* Co1 Ni4 Pd1 in Cmmm, (001) plane strained biaxially by +0.75%: DFT (r2SCAN) net moment 0.89 μB/atom
* In1 Ni3 in P6₃/mmc, -2.4% [11̄00] uniaxial strain, lateral dimensions fixed: r2SCAN+rVV10 net moment 0.21 μB/atom
* MnCoPtNi in Pmmm: WC net moment 1.42 μB/atom
* D03 Fe₃Al, under biaxial strain of +3.6% in the (111) plane, other dimensions fixed: LAK net moment 2.07 μB/atom; vs measured: unstrained Fe3Al (Fm-3m): saturation moment per atom = 1.3 μB
* Rb1 Se2 V1 in I4̄m2: DFT (r2SCAN) net moment 0.50 μB/atom
* Ba2 Cr1 Nb1 O1 S5 in I4mm: LAK (remark: not the ground state) net moment 0.30 μB/atom
* quaternary Heusler CrFeCoGa in F4̄3m: SCAN (remark: doubtful: the cells may be in different spin or electronic states, so their differences needn't come from the stated change) net moment 0.92 μB/atom; vs measured: saturation moment per atom = 0.5175 μB (cubic quaternary Heusler, LiMgPdSn type, 8 K, magnetisation isotherm)
* Fe1 Hf1 Pt2 in P4/mmm: rev-vdW-DF2 net moment 0.47 μB/atom
* CuPtF6 in R-3: hybrid DFT (HSE06) net moment 0.12 μB/atom
* tetragonal perovskite SrRuO₃ in I4/mcm, (110) plane strained biaxially by -0.5%: DFT (r2SCAN) net moment 0.40 μB/atom; vs measured: unstrained SrRuO3 (perovskite): saturation moment per atom = 0.32 μB (approximate, ground state)
* Ir8 Mn1 in I4/mmm: DFT-PBEsol net moment 0.13 μB/atom
* FeIr3 in P4/mmm, +2.25% biaxial strain in the (001) plane: DFT (r2SCAN) net moment 0.00 μB/atom
* C1 In1 La1 Ti2 in P4/mmm, cell parameters taken from LaTi₂AlC: WC net moment 0.07 μB/atom
* F6 Fe1 Ni1 in R3̄: LAK net moment 0.25 μB/atom
* Cr1 N1 in P6̄m2, cell parameters taken from MoN: MS-B86bl net moment 0.49 μB/atom
* Ag2 In1 Mn1 O4 in C2/m: HISS net moment 0.00 μB/atom